{"formula": "LaTeI", "sg": "P4/nmm, tetragonal", "xc": "LC-ωPBE", "computed minimum direct energy gap [eV]": 5.602}
{"formula": "Sc2AuIn", "sg": "P4/mmm, tetragonal", "case": "at 1 GPa", "xc": "DFT-PBEsol", "remark": "doubtful", "⟨v_F⟩ [10⁵ m/s]": 3.185}
{"formula": "ScGa3Al2N6", "sg": "P-4m2, tetragonal", "xc": "DFT-r2SCAN", "mean atomic volume [Å^3/atom]": 11.6}
{"formula": "Pt4Si3Ge", "sg": "Pm", "case": "-2% uniaxial strain along [001]", "xc": "HISS+SOC", "mean atomic volume [Å^3/atom]": 14.9}
{"formula": "In2GaN2As", "sg": "P3m1, trigonal", "xc": "MACE-MPA-0 (machine-learned potential)", "mean atomic volume [Å^3/atom]": 18.3}
{"formula": "Ca3La2", "sg": "R-3m, rhombohedral", "case": "at 8 GPa", "xc": "DFT-PBEsol", "mean atomic volume [Å^3/atom]": 29.4}
{"formula": "KNa2Sb", "sg": "Fm-3m, cubic", "case": "under biaxial strain of -0.8% in the (001) plane", "xc": "HSE06@PBE", "computed minimum direct energy gap [eV]": 1.480, "measured": "KNa2Sb (cubic, AlCu2Mn type, Fm-3m): band gap = 1.0 eV (p-type)"}
{"formula": "NbOsAs", "sg": "F-43m, cubic", "xc": "DFT-r2SCAN", "formation enthalpy [eV per atom]": -0.44}
{"formula": "zinc hexafluorotitanate (ZnTiF6)", "sg": "Fm-3m, cubic", "case": "under biaxial strain of -3% in the (001) plane", "xc": "DFT-r2SCAN", "computed band gap E_g [eV]": 4.44}
{"formula": "ordered Mg0.25Zn0.25Cd0.5Te", "sg": "Cm, monoclinic", "case": "(010) plane strained biaxially by +3%, remaining dimensions unchanged", "xc": "DD-r²SCANH", "computed band gap E_g [eV]": 1.99}
{"formula": "MgPd3Cu2", "sg": "P-3m1", "xc": "WC", "density of states within about 0.2 eV of the Fermi energy [states/eV per atom]": 0.222}
{"formula": "Au2TiF6", "sg": "P-31m, trigonal", "case": "same cell size and shape as Ag2TiF6", "xc": "PET-MAD-S 1.6+D3(BJ) (machine-learned potential)", "remark": "without LO-TO splitting", "highest Γ-point phonon frequency [1/cm]": 648}
{"formula": "Mg2HgBe2S5", "sg": "I-4m2, tetragonal", "case": "at 1.5 GPa", "xc": "DFT-r2SCAN", "static relative permittivity": 10.3}
{"formula": "spinel magnesium orthogermanate", "case": "under biaxial strain of -1% in the (001) plane", "xc": "DFT-PBEsol", "mean atomic volume [Å^3/atom]": 10.0, "measured": "unstrained Mg2GeO4 (Fd-3m): volume = 10.01 Å³/atom (diffraction)"}
{"formula": "CaAg2La", "sg": "Fm-3m, cubic", "case": "same cell size and shape as CaMg2La", "xc": "HISS", "computed band gap E_g [eV]": 0.00}
{"formula": "In5C3N", "sg": "P63mc", "xc": "PET-MAD-S 1.6 (machine-learned potential)", "second-order elastic constant C44 [GPa]": 52.39, "Voigt-Reuss-Hill Poisson ratio ν_VRH": 0.276, "polycrystalline longitudinal sound velocity [km s⁻¹]": 5.100, "transverse wave speed c_T in a polycrystalline solid [km s⁻¹]": 2.838, "θ_D from elastic constants [K]": 368.1}